Crystal	Space group	Functional	Result	measured
GdCsSeS	P-6m2	r2SCAN+rVV10	mean atomic volume 30.8 Å³ per atom	-
Ti4Ni3SrO12	Im-3	HSE06 hybrid DFT	theoretical band gap 3.06 eV	-
Cs4Y2O6	C2/m	r2SCAN meta-GGA	Cs 5p orbital occupancy per atom 5.9; occupied Cs 5p band centre relative to the VBM -8.10 eV; Y 4d orbital occupancy per atom 1.3; occupied Y 4d band centre relative to the VBM -1.59 eV; O 2p orbital occupancy per atom 4.9; occupied O 2p band centre relative to the VBM -1.41 eV	-
C16H13N3O4	P-1	r2SCAN+rVV10	mean atomic volume 9.2 Å³ per atom	-
Cu3P2O8	P2_1/c	r2SCAN shifted to the HSE06 gap	photon energy at which the direct absorption coefficient reaches 1 μm⁻¹ 3.91 eV; theoretical onset–gap separation (E_onset − E_gap) 0.05 eV; photon energy at which the direct absorption coefficient reaches 10 μm⁻¹ 4.02 eV; linear absorption coefficient (direct transitions, 589 nm) 0.00 per μm; ideal solar cell efficiency η (thickness L = 0.5 μm, direct absorption) 0.1 %	-
B1 ZnSe	-	r2SCAN meta-GGA	CIE L* 65; CIELAB a* -3; b* coordinate in CIELAB colour space -5; C*ab 6	-
C13H14N4O3S	P-1	r2SCAN+rVV10	average QTAIM charge of C 0.30 e; average QTAIM charge of H 0.18 e; average QTAIM charge of O -1.34 e; average QTAIM charge of N -1.39 e; average QTAIM charge of S 3.17 e	-
BaGeTe3	C2/m	r2SCAN with spin–orbit coupling	magnitude of the valence-band spin splitting 0.00 meV; spin-splitting coefficient αVB 0.00 eV Å; conduction-band spin splitting Δc 0.00 meV; conduction band spin splitting parameter αc 0.00 eV Å	-
Ca2Pd4CuAs3	P-4m2	r2SCAN meta-GGA	As 4p orbital occupancy per atom 3.9; occupied As 4p band center relative to the Fermi level -3.79 eV	-
RaRh4O8	R-3m	r2SCAN meta-GGA	imaginary part of the dielectric constant due to interband transitions at 3 eV 4.0; imaginary part of the dielectric constant due to interband transitions at 5 eV 5.0	-
NiMg3	P4_2/mnm	r2SCAN meta-GGA	mean atomic volume 19.6 Å³ per atom	-
Zr4NiBi2	I4/mcm	r2SCAN meta-GGA	Zr 4d orbital occupancy per atom 3.1; occupied Zr 4d band center relative to the Fermi level -1.78 eV; Ni 3d orbital occupancy per atom 8.7; occupied Ni 3d band center relative to the Fermi level -2.67 eV; Bi 6s orbital occupancy per atom 1.7; occupied Bi 6s band center relative to the Fermi level -11.27 eV	-
Ru3Nb3Ge2Si	P31m	r2SCAN meta-GGA	Nb 4d orbital occupancy per atom 4.2; occupied Nb 4d band center relative to the Fermi level -2.85 eV; Ru 4d orbital occupancy per atom 7.4; occupied Ru 4d band center relative to the Fermi level -2.95 eV; Ge 4s orbital occupancy per atom 1.2; occupied Ge 4s band center relative to the Fermi level -9.97 eV	-
Be2BO3I	R-3c	r2SCAN meta-GGA	me* 1.50 m₀	-
Ag2RuSc2	I4/mmm	r2SCAN meta-GGA	imaginary part of the dielectric constant due to interband transitions at 3 eV 13; imaginary part of the dielectric constant due to interband transitions at 5 eV 7.7	-
CuMg3Sr	Pm-3m	r2SCAN meta-GGA	volume-normalised absorption cross-section of a small spherical particle in water over 400–700 nm 18 μm²/μm³; volume-normalised absorption cross-section of a small spherical particle in water over 700–1350 nm 6.4 μm²/μm³	-
V2O9Se2	P2_1/c	r2SCAN+rVV10	average QTAIM charge of V 2.31 e; average QTAIM charge of Se 2.19 e; average QTAIM charge of O -1.00 e	-
HgLiCsCl4	P2_1/m	r2SCAN+rVV10	ΔEf -1.62 eV/atom	-
Ga3Cr4Y2C3	C2/c	r2SCAN meta-GGA	ħω_p 1.56 eV; root-mean-square Fermi velocity 1.84 ×10⁵ m/s; bulk resistivity × electron mean free path 42.5 ×10⁻¹⁶ Ω m²; lowest Drude plasma frequency 1.21 eV; largest intraband plasma frequency 1.75 eV; ρ0λ along the best axis 36.1 ×10⁻¹⁶ Ω m²	-
AlBa	P6_3/mmc	r2SCAN+rVV10	imaginary part of the dielectric constant due to interband transitions at 0.5 eV 34; imaginary part of the dielectric constant due to interband transitions at 0.75 eV 23; imaginary part of the dielectric constant due to interband transitions at 1 eV 18; imaginary part of the dielectric constant due to interband transitions at 1.25 eV 20; imaginary part of the dielectric constant due to interband transitions at 1.5 eV 15; imaginary part of the dielectric constant due to interband transitions at 2 eV 13	-
Ga4Au3RhLa2	P-4m2	r2SCAN meta-GGA	nearest-neighbour Au–Ga distance 2.54 angstrom; nearest-neighbour Rh–Ga distance 2.54 angstrom; nearest-neighbour La–Au distance 3.34 angstrom	-
rutile-type PdF2	-	r2SCAN meta-GGA	Pd 4d orbital occupancy per atom 8.3; occupied Pd 4d band centre relative to the VBM -1.92 eV; F 2p orbital occupancy per atom 5.6; occupied F 2p band centre relative to the VBM -4.47 eV	-
Al2Zn3Ba2	C2/m	r2SCAN meta-GGA	mean atomic volume 25.0 Å³ per atom	-
VIBr3	Pmn2_1	r2SCAN+U+rVV10	theoretical band gap 0.47 eV	-
AuAgPd6	P4/mmm	r2SCAN meta-GGA	normalized volume derivative of the magnetic moment, (V/M)(dM/dV) 11.6; incompressibility K 166 GPa	-
Ti4Sr3BaO12	I4mm	GW (G0W0 from r2SCAN)	theoretical band gap 3.62 eV	Ba0.25Sr0.75TiO3 (alloy, Pm-3m): band gap 3.4 eV (film, UV-vis spectrophotometry)
CeIBr	P6_3/mmc	r2SCAN+rVV10	net magnetic moment μ 0.00 Bohr magnetons per atom	-
Rh2S2IBr	Cm	HSE06 hybrid DFT	theoretical band gap 1.57 eV	-
AlNi2Y4Ge4	C2/m	r2SCAN meta-GGA	magnitude of CQ(Al) 5.58 MHz; highest-frequency Al NQR line 1.57 MHz	-
SnPtHoLi	F-43m	r2SCAN meta-GGA	nearest-neighbour Ho–Pt distance 2.89 angstrom; nearest-neighbour Li–Ho distance 2.89 angstrom; nearest-neighbour Li–Sn distance 2.89 angstrom	-
Pd2Y5Te	I4/mcm	r2SCAN meta-GGA	nearest-neighbour Y–Pd distance 2.97 angstrom; nearest-neighbour Y–Te distance 3.32 angstrom	-
PdAcDyTe3	P2_1/m	r2SCAN+rVV10	nearest-neighbour Pd–Te distance 2.72 angstrom; nearest-neighbour Dy–Te distance 2.93 angstrom; nearest-neighbour Ac–Te distance 3.27 angstrom	-